Calculated properties

Mg₂PbSeTe₄Zn₂ (space group Cm, No. 8)
functional: PET-OMat-S+D3(BJ) (machine-learned potential)
formation energy: -0.6 eV per atom

ClI₅NbRb (space group P1, No. 1)
functional: mTASK
remark: doubtful
average electron effective mass: 1.37 m0

GeSeSn₂Te₂ (space group P3m1, No. 156)
functional: PET-MAD-S 1.6 (machine-learned potential)
formation energy: -0.2 eV per atom

C₁₂Zr (space group Fm3̄m, No. 225)
functional: HISS
average volume per atom: 7 A^3/atom

BaZrSnO5 (space group C2/c)
functional: GGA-PBEsol
average volume per atom: 16 A^3/atom

S₃SeWZr (space group Pm, No. 6), +4.5% strain applied along the [001] axis
functional: r2SCAN+rVV10
unit cell dimension a: 5.922 angstrom
unit-cell parameter b: 3.418 angstrom
c: 6.272 angstrom
density: 5.890 g/cm^3
average nearest-neighbor distance ⟨dNN⟩: 2.484 angstrom
shortest W–neighbor distance in the first coordination shell: 2.439 angstrom

Ba₂BiLuO₆ (space group Fm3̄m, No. 225)
functional: PBEsol+D3(BJ)
average volume per atom: 15 A^3/atom

Ag₇Cu (space group Cmmm, No. 65)
functional: r²SCAN
remark: without LO-TO splitting
highest optical phonon frequency at Γ: 171 cm-1

MnIr2Sn (space group Fm-3m)
functional: GGA-PBEsol
remark: doubtful
density: 15.17 g/cm^3

wurtzite-derived N₃PZn₂, +1.2% strain applied along the [100] axis
functional: GGA-PBEsol
hole effective mass mh* harmonically averaged over directions: 0.839 m0
strain energy: 1.206 meV/atom
applied uniaxial stress (σ > 0 for tension): 3.215 GPa

diamond cubic elemental tin
functional: WC
average volume per atom: 35 A^3/atom
measured: volume = 34.19 Å³/atom (diffraction)

As₄BGa₄P (space group Imm2, No. 44), (100) plane strained biaxially by +2%, remaining dimensions unchanged
functional: HSE06
theoretical electronic band gap: 1.0 eV

B₃Ca₅FO₉ (space group Cm, No. 8)
functional: MS1
median photon energy of the optical transitions: 11.14 eV

Ir₂PuSi₂ (space group P4/nmm, No. 129), +2.25% strain applied along the [110] axis
functional: GGA-PBEsol
remark: not the ground state
net magnetization: 1.0 Bohr magnetons per atom

ZrPtS4 (space group P2/m), -0.5% uniaxial strain along [001]
functional: optB88-vdW
theoretical electronic band gap: 0.7 eV

Ag₂CoO₂Se₂Sr₂ (space group I4/mmm, No. 139)
functional: r²SCAN
formation energy: -1.5 eV per atom

BaCaCo₄Mg₄Sn₈Sr₂ (space group I4/mmm, No. 139)
functional: MACE-MPA-0 (machine-learned potential)
remark: without LO-TO splitting
highest optical phonon frequency at Γ: 318 cm-1

CaSn₄Zn (space group Immm, No. 71)
functional: PET-OMat-S (machine-learned potential)
average volume per atom: 27 A^3/atom

Ga₄IrPtSr₂ (space group Amm2, No. 38), +1.5% isotropic strain within the (001) plane
functional: optB88-vdW
density of states within about 0.2 eV of the Fermi energy: 0.433 states/eV per atom

GaAl5As4Sb2 (space group P3m1), +5.4% shear strain between [0001] and [1-100]
functional: HSE06
average nearest-neighbor distance ⟨dNN⟩: 2.500 angstrom
shortest Sb–neighbor distance in the first coordination shell: 2.577 angstrom
first-shell Sb bond distance (max.): 2.666 angstrom

AlPt₃ (space group I4/mmm, No. 139)
functional: r²SCAN
589 nm reflectivity: 61.81 %
refractive index at 589 nm: 3.484
imaginary refractive index (589 nm): 4.048
refractive index at 193 nm: 1.843
imaginary refractive index (193 nm): 1.438

MoTe₆Zr₂ (space group C2/m, No. 12)
functional: rev-vdW-DF2
density of states within about 0.2 eV of the Fermi energy: 0.771 states/eV per atom

C₁₂H₁₂S₄ (space group P2₁/c, No. 14), P = 6 GPa
functional: DD-RSH-CAM
theoretical direct gap Eg,dir: 2.377 eV

Ti5GeSi2 (space group I4/mcm)
functional: GGA-PBEsol
density of states within about 0.4 eV of the Fermi energy: 1.001 states/eV per atom

IrNi3Cu4 (space group Cmm2)
functional: r²SCAN
aggregate compressional wave velocity VP: 5.184 km/s
transverse sound velocity vt of the polycrystalline aggregate: 2.589 km/s
Debye temperature derived from elastic moduli: 382.5 K

CdFeIr₂ (space group Fm3̄m, No. 225)
functional: PBEsol+SOC
density of states within about 0.2 eV of the Fermi energy: 0.541 states/eV per atom
largest atomic spin magnetic moment: 3.129 μ_B
maximum on-site orbital magnetic moment (absolute value): 0.113 μ_B

Zr3Ga2 (space group P4/mbm)
functional: vdW-DF3-opt2
remark: doubtful: it includes the strain energy of another functional's geometry
formation energy: -0.6 eV per atom

CsKLiSb (space group P2₁/m, No. 11)
functional: LDA
remark: doubtful
hole effective mass mh* harmonically averaged over directions: 1.639 m0

LuNiPt₂ (space group P4/mmm, No. 123)
functional: BEEF-vdW
aggregate compressional wave velocity VP: 3.957 km/s
transverse sound velocity vt of the polycrystalline aggregate: 2.128 km/s
Debye temperature derived from elastic moduli: 278.4 K

Ni₂Pd₉Se (space group P4/mmm, No. 123)
functional: SOGGA11
density of states within about 0.4 eV of the Fermi energy: 1.490 states/eV per atom
spin polarisation near the Fermi level: -27.48 %
largest atomic spin magnetic moment: 0.752 μ_B

ScNbMnFe (space group P42/mmc), +1.5% biaxial strain in the (001) plane
functional: AM05
density of states within about 0.2 eV of the Fermi energy: 0.966 states/eV per atom
spin polarisation near the Fermi level: -44.94 %
largest atomic spin magnetic moment: 0.464 μ_B
strain energy: 6.525 meV/atom
half-trace of the in-plane stress tensor (compression negative): 4.988 GPa

Ga₂La₃Ni₄ (space group C2/m, No. 12), +0.8% isotropic strain within the (100) plane
functional: MACE-MPA-0 (machine-learned potential)
average volume per atom: 20 A^3/atom
measured: unstrained Ga2La3Ni4 (C2/m): volume = 19.89 Å³/atom (diffraction)